PBEsol run on Ti2CN [R-3m], +1% biaxial strain in the (0001) plane finished: volume = 9.7 Å³ per atom
Stillinger-Weber (force field) run on wurtzite ZnSe [P63mc, hexagonal] (remark: without LO-TO splitting) finished: top optical phonon = 338 cm⁻¹ [observed: ZnSe (zinc blende, F-43m): highest zone-centre phonon 205 cm⁻¹ (powder, 300 K, Raman scattering)]
LDA run on ordered Sn0.5Si4.5C [Cm, monoclinic], uniaxial strain ε = -1% along [010] finished: density of states within about 0.4 eV of the Fermi level = 0.135 states/eV per atom, uniaxial stress, positive in tension = -1.353 GPa
PBE run on Hg3SSeTe [P3m1, trigonal], (0001)-plane biaxial strain: +1.6%, cell clamped out of plane finished: mean distance to the nearest neighbour = 2.707 Å, shortest distance from Te to its first shell of neighbours = 2.849 Å, longest distance from Te to its first shell of neighbours = 2.882 Å
PBE run on InAl2P3 [P3m1] finished: lattice constant a = 3.996 Å, lattice constant c = 9.806 Å, density = 3.204 g/cm³, mean distance to the nearest neighbour = 2.408 Å, shortest distance from In to its first shell of neighbours = 2.508 Å, longest distance from In to its first shell of neighbours = 2.571 Å
r²SCAN run on SbAlPAs [P3m1, trigonal] finished: density = 3.835 g/cm³, mean distance to the nearest neighbour = 2.504 Å, lattice constant a = 3.919 Å, lattice constant c = 24.87 Å, mean distance from the Sb site to its 4 nearest neighbours = 2.893 Å
PBE run on SrCeO3 [P3m1, trigonal] finished: energy of formation = -3.08 eV per atom [observed: SrCeO3 (Pnma): formation enthalpy -3.497 eV/atom (298.15 K, solution calorimetry in HCl + KI)]
PBEsol run on HfO2 [P42/nmc, tetragonal], (001) biaxial strain, ε = +2% (remark: without LO-TO splitting) finished: top optical phonon = 651 cm⁻¹ [observed: unstrained HfO2 (P21/c): highest zone-centre phonon 773 cm⁻¹ (Raman scattering)]
PBEsol run on HfZrSe4 [I-4m2], at 1.5 GPa finished: change in volume = -4.049 %
LDA (VWN) run on ReRu [P3m1, trigonal] finished: density of states within about 0.2 eV of the Fermi level = 0.758 states/eV per atom
MACE-MPA-0 (machine-learned potential) run on Ti4Ni4GeSi3 [Pm, monoclinic] finished: shear modulus (Hill average) = 82.67 GPa, Young's modulus (Hill average) = 211.6 GPa
MACE-MPA-0 (machine-learned potential) run on ZnSnO3 [Pca21, orthorhombic] finished: bulk modulus = 148 GPa
MACE-MPA-0 (machine-learned potential) run on Ir2Hg2O7 [Fd-3m, cubic] finished: volume = 12.7 Å³ per atom
PBEsol run on TaCoIr [Imma, orthorhombic] finished: density of states within about 0.2 eV of the Fermi level = 1.263 states/eV per atom, spin polarisation near the Fermi level = -18.26 %, largest spin moment on one atom = 0.641 μB
PBE+U run on LiCu2CoF7 [C2/c] finished: lattice constant a = 11.68 Å, lattice constant b = 7.468 Å, lattice constant c = 7.079 Å, β of the conventional cell = 120.0 °
PBE+U run on AgCdNiF6 [P-31c, trigonal] finished: lattice constant a = 5.529 Å, lattice constant c = 9.566 Å
PBEsol run on ordered TaAs0.5P0.5 [Pmm2, orthorhombic] finished: density of states within about 0.4 eV of the Fermi level = 0.194 states/eV per atom
PBE run on CaCuO2 [P4/mmm, tetragonal] finished: resistivity times mean free path, ρλ (in the basal plane) = 12.66 10⁻¹⁶ Ω m², resistivity times mean free path, ρλ (along c) = 991.9 10⁻¹⁶ Ω m²
r²SCAN run on RbFeCl3 [P63/mmc, hexagonal], (0001) biaxial strain, ε = -2% (remark: doubtful: the gap is so narrow that the bands may be crossed or inverted) finished: calculated band gap = 0.14 eV
MS2 run on InAlP2 [P-4m2], -0.5% uniaxial strain along [110] finished: volume = 22.8 Å³ per atom
PBEsol run on rutile SnO2 [P42/mnm] finished: lattice constant a = 4.769 Å, lattice constant c = 3.212 Å, density = 6.851 g/cm³, mean distance to the nearest neighbour = 2.066 Å, shortest distance from Sn to its first shell of neighbours = 2.066 Å, longest distance from Sn to its first shell of neighbours = 2.070 Å [observed: a = 4.737, c = 3.186 Å (rutile, 298 K), density 6.95 g/cm³ (cassiterite, single crystal)]
r²SCAN run on Cd4Sb6ICl [C2] finished: energy of formation = -0.33 eV per atom
r²SCAN run on NaY2FeO6 [R-3], +1.5% uniaxial strain along [0001] finished: mean electron mass = 1.96 electron masses
PBE run on pyrochlore Pb2Ta2O7 [Fd-3m] finished: mean electron mass = 1.03 electron masses
PBEsol run on ScInYGaN4 [P2/m, monoclinic] finished: shear modulus (Hill average) = 111.9 GPa, Young's modulus (Hill average) = 276.3 GPa
PBE run on NaZnHBr2 [Pmmm, orthorhombic], at 5 gigapascals finished: volume = 18.5 Å³ per atom
MACE-MPA-0 (machine-learned potential) run on KNa2AuO2 [I4mm, tetragonal] (remark: without LO-TO splitting) finished: top optical phonon = 492 cm⁻¹
r²SCAN run on Ba4RuCrO8 [P4/mmm, tetragonal] finished: net moment = 0.00 μB per atom
PBE0@PBE run on antifluorite K2Te finished: calculated band gap = 3.54 eV
PET-OMat-S (machine-learned potential) run on La2AlInGeSi [Imm2, orthorhombic], uniaxial strain ε = -0.75% along [100] finished: volume = 24.6 Å³ per atom
PBE run on ordered W0.75Mo0.25S2, 2D sheet finished: electron affinity = 3.74 eV
PBE+D3 run on PbSnO2 [P4mm, tetragonal] finished: volume = 19.8 Å³ per atom